Simulation summary

| Compound | Symmetry | Case | Functional | Remark | Cell volume per atom [A^3/atom] | experiment |
|---|---|---|---|---|---|---|
| PdGeS2Se | C2/m | -0.75% biaxial strain in the (010) plane | r2SCAN+rVV10 | - | 22.1 | - |
| C10H6S2 | P-1 | at 2 GPa | rVV10 | - | 10.0 | C10H6S2 (P-1) at ambient pressure: volume 11.80 Å³/atom (298 K, diffraction) |
| V4CoSe8 | C2/m | - | PET-OMat-S (machine-learned potential) | - | 18.5 | - |
| ordered Si0.5Ge0.1Sn0.4 | R3m | +0.5% biaxial strain in the (10-10) plane | r2SCAN | - | 26.2 | - |
| As2SSe2 | R-3m | at 8 GPa | LDA | - | 18.7 | - |
| LaTa2Fe3 | P4/mmm | spins alternating (100) planes | PBEsol | - | 15.6 | - |
| Si2H2Cl4 | P2_1/c | at 3 GPa | r2SCAN+D3(BJ) | - | 18.8 | - |
| Zr3CoSi3 | C2/m | - | PBEsol | - | 16.1 | - |
| V3SSe5 | Cm | - | rev-vdW-DF2 | - | 19.4 | - |
| krypton (Kr) | P6_3/mmc | at 8 GPa | r2SCAN+D4 | - | 28.6 | - |
| Mg5Au3 | Cmmm | - | r2SCAN | - | 18.2 | - |
| Ga3Al2PSb4 | R3m | -1.2% uniaxial strain along [11-20] | r2SCAN | - | 27.2 | - |
| Pd2Pt6In | Imm2 | - | r2SCAN | - | 15.6 | - |
| Pb2MgHgTe4 | Cmmm | - | PET-MAD-S 1.6 (machine-learned potential) | - | 32.1 | - |
| Mn2S3 | R-3c | at 6 GPa | MACE-MPA-0 (machine-learned potential) | - | 14.2 | - |
| MnFe2PtNi2 | P4mm | -1% biaxial strain in the (001) plane | PBEsol | doubtful | 11.8 | - |
| AuPd2SnBi | P3m1 | - | r2SCAN | - | 23.1 | - |
| ordered Zr0.5Ti2.5S4 | Cmmm | -3% uniaxial strain along [001] | r2SCAN | - | 17.0 | - |
| 21H-silicon carbide | - | - | Vashishta (force field) | - | 10.3 | SiC (R3m): volume 10.33 Å³/atom (diffraction) |
| Ag2CdGeS4 | I-42m | - | r2SCAN | - | 23.0 | - |
| NbPtS2TeSe | P1 | P1 order with 60% unlike pairs | r2SCAN+D3(BJ) | - | 21.8 | - |
| Rb2K2MgP2 | R-3m | - | r2SCAN | - | 38.9 | - |
| SiGe | P-4m2 | +1.5% biaxial strain in the (100) plane | PET-OMat-S (machine-learned potential) | - | 22.5 | - |
| TiCo5 | F-43m | +1.5% biaxial strain in the (001) plane | PBEsol | doubtful | 11.5 | - |
| TiPdSi2 | P4/mmm | -1% biaxial strain in the (001) plane | MACE-MPA-0 (machine-learned potential) | - | 13.9 | - |
| SRO (SrRuO3) | I4/mcm | at 4.5 GPa | SevenNet-l3i5 (machine-learned potential) | - | 12.2 | SrRuO3 (Pnma) at ambient pressure: volume 12.08 Å³/atom (diffraction) |
| Cu6BiSn | P-6m2 | - | SevenNet-l3i5 (machine-learned potential) | - | 15.5 | - |
| InGa3BAs5 | R3m | at 4 GPa | PET-OMAD-S (machine-learned potential) | - | 20.8 | - |
| Ag2HgSnSTe3 | Cm | -0.8% biaxial strain in the (010) plane | OFR2 | - | 30.2 | - |
| InGa2TeSe2 | P3m1 | - | r2SCAN+D3(BJ) | - | 28.1 | - |
| MoTlOCl4 | C2 | - | rev-vdW-DF2 | - | 23.7 | - |
| C12H8AgN5O3 | C2 | at 4 GPa | MACE-MPA-0+D3(BJ) (machine-learned potential) | doubtful: it relaxed to a cell whose proportions differ from the given one's by over 8% | 9.9 | C12H8AgN5O3 (C2) at ambient pressure: volume 11.46 Å³/atom (293 K, diffraction) |